| crystal | symmetry | case | theory | remark | result | lab value |
|---|---|---|---|---|---|---|
| GaIn5Se6 | Cm, monoclinic | - | DFT-LDA | - | formation energy -0.5 eV/atom | - |
| Co3N | P6322, hexagonal | (11-20) biaxial strain, ε = -0.75% | MS1 | - | mean density of states in a window of roughly ±0.2 eV centred on EF 0.571 states/eV per atom; degree of spin polarisation around EF -13.99 %; maximum spin magnetic moment on a single atom 1.127 Bohr magnetons | - |
| Ba2Cu3O6Sr | C2/m, monoclinic | +2.4% biaxial strain parallel to (100), zero out-of-plane strain | DFT (PBEsol) | - | computed band gap Eg 0.0 eV | - |
| ordered GeTe0.25Se1.75 | P3m1, trigonal | - | DFT (PBEsol) | - | mean atomic volume 23 Å³/atom | - |
| CdCl2F2Rb2 | I4/mmm, tetragonal | at p = 3 GPa | AM05 | without LO-TO splitting | highest optical phonon frequency at Γ 387 cm^-1 | - |
| CSi3 | P-3m1, trigonal | - | vdW-DF3-opt2 | - | mean density of states in a window of roughly ±0.2 eV centred on EF 0.177 states/eV per atom | - |
| AgAlMg2Te4 | I-42m, tetragonal | at p = 1.5 GPa | HSE06 hybrid DFT | - | unit cell dimension a 6.365 Å; density ρ 4.614 g/cm3; average nearest-neighbour interatomic distance 2.667 Å; mean distance d_avg of the 4 nearest atoms from the Mg site 2.758 Å | - |
| ILiMgTe | R3m, rhombohedral | - | r2SCAN meta-GGA | doubtful | hole effective mass (harmonic mean over directions) 0.536 mₑ | - |
| BaSnWO6 | P312 | on the lattice of BaPtWO6 | DFT-LDA | - | computed band gap Eg 2.5 eV | - |
| InGaAl2As2Sb2 | P2 | - | DFT (PBEsol) | - | mean atomic volume 27 Å³/atom | - |
| O3SiZn | Amm2, orthorhombic | - | vdW-DF-cx | - | mean atomic volume 13 Å³/atom | O3SiZn (C2/c): volume = 11.05 Å³/atom (diffraction) |
| GaS | R-3m, rhombohedral | sheared by +0.75% between the [11-20] and [0001] axes | rVV10 | - | strain-induced change in total energy 0.038 meV/atom; shear stress σs 0.072 GPa | - |
| PdPt5 | C2/m, monoclinic | - | BLYP | - | mean density of states in a window of roughly ±0.2 eV centred on EF 2.073 states/eV per atom | - |
| YVO4 | I41/amd | - | r²SCAN+D3(BJ)-ATM | - | formation energy -3.3 eV/atom | - |
| Au3Sn6BiSb2 | C2/m | -0.75% uniaxial strain along [001] | HISS | - | computed band gap Eg 0.0 eV | - |
| MnNiRhSc | Pmmm, orthorhombic | - | HSE12s | - | total magnetic moment per atom 1.3 μB/atom | - |
| Ta2NbIn | P4/mmm | on the lattice of Zr2NbIn | HSE06 hybrid DFT | - | computed band gap Eg 0.0 eV | - |
| Al2AsBi3Ga2 | P3m1, trigonal | - | PET-OMat-S (machine-learned potential) | - | mean atomic volume 31 Å³/atom | - |
| Ca2GeO10PbZr2 | P1, triclinic | - | DFT (PBEsol) | - | bulk elastic modulus 111 GPa | - |
| AgNiPtZn | I-4m2, tetragonal | - | DFT (PBEsol) | - | direction-averaged ρλ 8.613 10⁻¹⁶ Ω m²; in-plane ρλ product 8.555 10⁻¹⁶ Ω m²; out-of-plane (c-axis) ρλ product 8.729 10⁻¹⁶ Ω m²; Poisson's ratio (Hill) 0.394 | - |
| Al5V | P6322, hexagonal | - | PET-OMAD-S (machine-learned potential) | without LO-TO splitting | highest optical phonon frequency at Γ 390 cm^-1 | - |
| B2 RuV | Pm-3m, cubic | - | HSE06 hybrid DFT | - | mean density of states in a window of roughly ±0.4 eV centred on EF 1.175 states/eV per atom | - |
| ScHfTi2O4 | P2/m | - | SevenNet-l3i5 (machine-learned potential) | - | Hill-averaged shear modulus GH 72.48 GPa; Young's modulus E in the Hill approximation 197.3 GPa; Poisson's ratio (Hill) 0.361; longitudinal wave speed cL in a polycrystal 6.726 km s⁻¹; transverse acoustic velocity vT in polycrystalline form 3.133 km s⁻¹; ΘD (elastic) 475.6 K | - |
| Al2InMn | I4/mmm, tetragonal | - | HSE06 hybrid DFT | doubtful | mean atomic volume 18 Å³/atom | - |
| Ca2SnTe3 | P-3m1, trigonal | - | DFT (PBEsol) | - | wavenumber of the lowest-lying optical phonon at the Brillouin zone centre (negative if imaginary) 59.68 cm^-1; directionally averaged lattice thermal conductivity κL at 300 K 2.992 W/m-K; basal-plane (⊥ c) lattice thermal conductivity at T = 300 K 2.998 W/m-K; lattice contribution to the c-axis thermal conductivity at 300 K 2.981 W/m-K; direction-averaged lattice contribution to the thermal conductivity at 300 K with every element isotopically pure 3.057 W/m-K | - |
| LuS2Tl | R-3m, rhombohedral | with the lattice vectors of LaTlS2 | DFT-LDA | - | computed band gap Eg 1.3 eV | - |
| LaCuGa6 | P4/mmm | - | DFT (PBEsol) | - | wavenumber of the lowest-lying optical phonon at the Brillouin zone centre (negative if imaginary) 47.31 cm^-1; phonon-limited basal-plane resistivity at 300 K 14.15 μΩ-cm; ρc (phonon-limited, 300 K) 26.98 μΩ-cm; λe-ph 0.302; electron mean free path at 300 K 13.37 nm | - |
| MoTlOCl4 | C2 | - | r2SCAN meta-GGA | - | total magnetic moment per atom 0.1 μB/atom | - |
| InMgPt2 | I4/mmm, tetragonal | (001) biaxial strain, ε = +3% | SevenNet-l3i5 (machine-learned potential) | without LO-TO splitting | highest optical phonon frequency at Γ 244 cm^-1 | - |
| Cu2GeS3 | Imm2 | - | SOGGA | - | mean density of states in a window of roughly ±0.2 eV centred on EF 0.085 states/eV per atom | - |
| Lu2O7Pb2 | Fd-3m, cubic | with the lattice vectors of Lu2Sn2O7 | r2SCAN meta-GGA | - | wavenumber of the lowest-lying optical phonon at the Brillouin zone centre (negative if imaginary) 72.75 cm^-1; average high-frequency dielectric constant 4.984; zero-frequency electronic refractive index (directional average) 2.233; optical anisotropy Δn (ne − no) 0.000 | - |
| Ta2Zr3VN6 | P-6m2 | - | PBEsol+DMFT | - | long-time d-shell moment in the paramagnet (maximum over sites) 0.543 Bohr magnetons; max. instantaneous d moment 1.847 Bohr magnetons; quasiparticle mass renormalisation 1.172 | - |